According to r²SCAN, Ru<sub>5</sub>Pb<sub>3</sub> in No. 65 has a density of states N(E) averaged over approximately E<sub>F</sub> ± 0.2 eV of 0.603 states/eV per atom, a spin polarization P close to the Fermi level of 44.48 % and a highest spin magnetic moment among all atomic sites of 2.169 Bohr magnetons.
According to PBEsol+SOC, IrO3 in P6322 has a density of states N(E) averaged over approximately E<sub>F</sub> ± 0.2 eV of 0.629 states/eV per atom.
At the LDA level, Mg<sub>2</sub>In<sub>3</sub> in No. 166 (remark: doubtful) shows a density of states N(E) averaged over approximately E<sub>F</sub> ± 0.2 eV of 0.352 states/eV per atom.
At the OFR2 level, Y2Sc2CAs2 in I4/mmm (on the lattice of Y2Sc2CSb2) shows a density of states N(E) averaged over approximately E<sub>F</sub> ± 0.2 eV of 0.994 states/eV per atom.
At the LDA level, LaAg<sub>2</sub>Al<sub>2</sub> in No. 139 (at the lattice parameters of LaAg<sub>2</sub>Sn<sub>2</sub>) shows a density of states N(E) averaged over approximately E<sub>F</sub> ± 0.2 eV of 0.828 states/eV per atom.
According to optB88-vdW, TaMoCN in No. 31 (at the lattice parameters of TaNbCN) has a density of states N(E) averaged over approximately E<sub>F</sub> ± 0.2 eV of 0.460 states/eV per atom.
At the rSCAN level, NiRu<sub>2</sub>Al<sub>3</sub> in No. 164 shows a density of states N(E) averaged over approximately E<sub>F</sub> ± 0.2 eV of 0.220 states/eV per atom.
According to r²SCAN, Y<sub>3</sub>Ru<sub>2</sub>Pt in No. 123 (at the lattice parameters of Y<sub>3</sub>Ru<sub>2</sub>Ni) has a density of states N(E) averaged over approximately E<sub>F</sub> ± 0.2 eV of 0.359 states/eV per atom, an isotropically averaged Drude plasma energy of 4.771 eV, a c-axis Drude plasma frequency of 5.464 eV, a direction-averaged ρλ of 15.66 10⁻¹⁶ Ω m², a ρλ perpendicular to the c-axis of 17.56 10⁻¹⁶ Ω m² and a ρ<sub>0λ</sub> along c of 12.88 10⁻¹⁶ Ω m².
According to PBEsol, Hf2CSn in R-3m has a density of states N(E) averaged over approximately E<sub>F</sub> ± 0.2 eV of 0.482 states/eV per atom, an average Fermi velocity of 5.249 10⁵ m/s, an isotropically averaged Drude plasma energy of 5.121 eV, a Drude ħω_p (ab-plane component) of 5.839 eV, a c-axis Drude plasma frequency of 3.235 eV and a direction-averaged ρλ of 12.18 10⁻¹⁶ Ω m².
At the HSE06 level, CdNbPt<sub>2</sub> in No. 123 shows a density of states N(E) averaged over approximately E<sub>F</sub> ± 0.2 eV of 0.291 states/eV per atom and an average Fermi velocity of 8.054 10⁵ m/s.
According to r²SCAN, rhombohedral LaFeO3 in R-3c (at 7.5 GPa) has a density of states N(E) averaged over approximately E<sub>F</sub> ± 0.2 eV of 0.286 states/eV per atom, a spin polarization P close to the Fermi level of -27.67 % and a highest spin magnetic moment among all atomic sites of 3.791 Bohr magnetons. Experiment gives LaFeO3 (Pnma) at ambient pressure an ordered moment of 4.65 μB (for Fe, 43 K, neutron powder diffraction).
According to HSE06, BaPdHgGa in No. 160 has a density of states N(E) averaged over approximately E<sub>F</sub> ± 0.2 eV of 0.457 states/eV per atom, an average Fermi velocity of 6.545 10⁵ m/s, a VRH shear modulus G of 16.26 GPa, an isotropic Young's modulus in the Voigt–Reuss–Hill (VRH) scheme of 43.88 GPa, a second-order elastic constant C<sub>11</sub> of 79.73 GPa and a second-order elastic constant C<sub>12</sub> of 43.77 GPa.
At the r²SCAN level, SrAgBi in I41md (at 1 GPa) shows a density of states N(E) averaged over approximately E<sub>F</sub> ± 0.2 eV of 0.197 states/eV per atom.
At the r2SCAN-L level, A15 Mo3Sn in Pm-3n shows a density of states N(E) averaged over approximately E<sub>F</sub> ± 0.2 eV of 0.596 states/eV per atom.
According to LDA, Heusler LiAg<sub>2</sub>In has a density of states N(E) averaged over approximately E<sub>F</sub> ± 0.2 eV of 0.263 states/eV per atom and an average Fermi velocity of 12.87 10⁵ m/s.
According to r2SCAN+rVV10, hexagonal FeGe (-1.2% [1-100] uniaxial strain) has a density of states N(E) averaged over approximately E<sub>F</sub> ± 0.2 eV of 0.534 states/eV per atom, a spin polarization P close to the Fermi level of 0.92 %, a highest spin magnetic moment among all atomic sites of 2.339 Bohr magnetons, an elastic strain energy of 1.476 meV atom⁻¹ and a uniaxial stress (tension positive) of -2.733 GPa. As measured, unstrained FeGe (hexagonal, P6/mmm) has an ordered moment of 1.7 μB (for Fe, neutron diffraction).
According to AM05, ordered Ta<sub>0.2</sub>Nb<sub>0.8</sub>N in No. 38 (at the lattice parameters of TaW<sub>4</sub>N<sub>5</sub>) has a density of states N(E) averaged over approximately E<sub>F</sub> ± 0.2 eV of 0.099 states/eV per atom.
According to r2SCAN+SOC, CeCoGe<sub>3</sub> in No. 107 has a density of states N(E) averaged over approximately E<sub>F</sub> ± 0.2 eV of 1.202 states/eV per atom.
According to MS-PBEl, V<sub>4</sub>WRu in No. 65 (biaxial ε<sub>∥</sub> = -1%, (001) plane) has a density of states N(E) averaged over approximately E<sub>F</sub> ± 0.2 eV of 0.489 states/eV per atom.
According to PBEsol, Ti4AuSnC2 in P-6m2 (on the lattice of V4AuSnC2) has a density of states N(E) averaged over approximately E<sub>F</sub> ± 0.2 eV of 0.589 states/eV per atom.
At the LDA level, Ta<sub>2</sub>NbAu in No. 123 shows a density of states N(E) averaged over approximately E<sub>F</sub> ± 0.2 eV of 0.894 states/eV per atom and an average Fermi velocity of 3.832 10⁵ m/s.
At the r²SCAN level, NiB in Cmcm (-4.5% uniaxial strain along [010]) shows a density of states N(E) averaged over approximately E<sub>F</sub> ± 0.2 eV of 0.300 states/eV per atom, an average Fermi velocity of 4.548 10⁵ m/s, an elastic strain energy of 22.53 meV atom⁻¹ and a uniaxial stress (tension positive) of -20.98 GPa.
According to LDA, HfTa<sub>2</sub>W<sub>3</sub> in No. 35 has a density of states N(E) averaged over approximately E<sub>F</sub> ± 0.2 eV of 0.884 states/eV per atom.
At the PBEsol level, Zr2AgAl3 in R-3m shows a density of states N(E) averaged over approximately E<sub>F</sub> ± 0.2 eV of 0.851 states/eV per atom, a VRH shear modulus G of 81.36 GPa, an isotropic Young's modulus in the Voigt–Reuss–Hill (VRH) scheme of 200.2 GPa, a second-order elastic constant C<sub>11</sub> of 234.6 GPa, a second-order elastic constant C<sub>12</sub> of 60.37 GPa and a second-order elastic constant C<sub>13</sub> of 71.34 GPa.
According to HSE06, Zr5Co4Cu in P4/mmm has a density of states N(E) averaged over approximately E<sub>F</sub> ± 0.2 eV of 0.695 states/eV per atom.
According to HSE06, Sc<sub>3</sub>Ru<sub>2</sub>Ir in No. 123 has a density of states N(E) averaged over approximately E<sub>F</sub> ± 0.2 eV of 0.414 states/eV per atom.
At the BLYP level, MnFe<sub>2</sub>Co<sub>3</sub> in No. 123 shows a density of states N(E) averaged over approximately E<sub>F</sub> ± 0.2 eV of 0.479 states/eV per atom, a spin polarization P close to the Fermi level of -12.00 % and a highest spin magnetic moment among all atomic sites of 3.161 Bohr magnetons.
According to r²SCAN, TiMoSi<sub>2</sub>C<sub>4</sub> in No. 156 (at 16 gigapascals) has a density of states N(E) averaged over approximately E<sub>F</sub> ± 0.2 eV of 0.215 states/eV per atom.
According to LDA, PtRhAl<sub>2</sub> in No. 119 has a density of states N(E) averaged over approximately E<sub>F</sub> ± 0.2 eV of 0.421 states/eV per atom and an average Fermi velocity of 5.631 10⁵ m/s.
At the HSEsol level, La2PtAl3 in R-3m shows a density of states N(E) averaged over approximately E<sub>F</sub> ± 0.2 eV of 0.435 states/eV per atom.
According to HSE06, ZrNiCu<sub>4</sub> in No. 216 (at the lattice parameters of ZrAuCu<sub>4</sub>) has a density of states N(E) averaged over approximately E<sub>F</sub> ± 0.2 eV of 0.324 states/eV per atom.
According to r²SCAN, YPd<sub>6</sub>Sb in No. 123 has a density of states N(E) averaged over approximately E<sub>F</sub> ± 0.2 eV of 0.427 states/eV per atom.